Task: estimate the DFT-r2SCAN result for alpha-Ta₅Si₃ (I4/mcm).
Answer: mean linear thermal expansion (1000 K) 6.5 ppm/K and mean linear thermal expansion (1300 K) 6.5 ppm/K

In the lab, Au (Fm-3m) shows a linear thermal expansion coefficient of 14.2 10⁻⁶/K (298 K, CRC Handbook value).
Task: estimate the DFT-r2SCAN result for Au (Fm-3m).
Answer: mean linear thermal expansion (100 K) 17.0 ppm/K, mean linear thermal expansion (200 K) 18.5 ppm/K, mean linear thermal expansion (300 K) 18.8 ppm/K, mean linear thermal expansion (400 K) 19.0 ppm/K, mean linear thermal expansion (500 K) 19.0 ppm/K and mean linear thermal expansion (700 K) 19.1 ppm/K

Q: What does r2SCAN+U give for Sr3Fe3NbSi2O14 (P321)?
A: The mean linear thermal expansion (200 K) is 4.8 ppm/K, the mean linear thermal expansion (300 K) is 6.1 ppm/K, the mean linear thermal expansion (400 K) is 6.8 ppm/K, the mean linear thermal expansion (500 K) is 7.2 ppm/K, the mean linear thermal expansion (700 K) is 7.6 ppm/K and the mean linear thermal expansion (1000 K) is 7.8 ppm/K.

Q: What does DFT-r2SCAN give for μ-phase Fe₆Ta₇?
A: The mean linear thermal expansion (1000 K) is 6.3 ppm/K and the mean linear thermal expansion (1300 K) is 6.3 ppm/K.

Q: What does r2SCAN+rVV10 give for 3R-MoS₂?
A: The mean linear thermal expansion (1000 K) is 8.4 ppm/K and the mean linear thermal expansion (1300 K) is 8.4 ppm/K.

Task: estimate the DFT-r2SCAN result for schiavinatoite (NbBO₄).
Answer: mean linear thermal expansion (200 K) 2.3 ppm/K, mean linear thermal expansion (300 K) 3.4 ppm/K, mean linear thermal expansion (400 K) 4.2 ppm/K, mean linear thermal expansion (500 K) 4.7 ppm/K, mean linear thermal expansion (700 K) 5.2 ppm/K and mean linear thermal expansion (1000 K) 5.6 ppm/K

Q: What does DFT-r2SCAN give for CuGe2P3 (Imm2)?
A: The mean linear thermal expansion (1000 K) is 8.4 ppm/K and the mean linear thermal expansion (1300 K) is 8.5 ppm/K.

Q: What does DFT-r2SCAN give for rhombohedral Zn₇Ta₆ (R3̄m)?
A: The mean linear thermal expansion (1000 K) is 9.3 ppm/K and the mean linear thermal expansion (1300 K) is 9.4 ppm/K.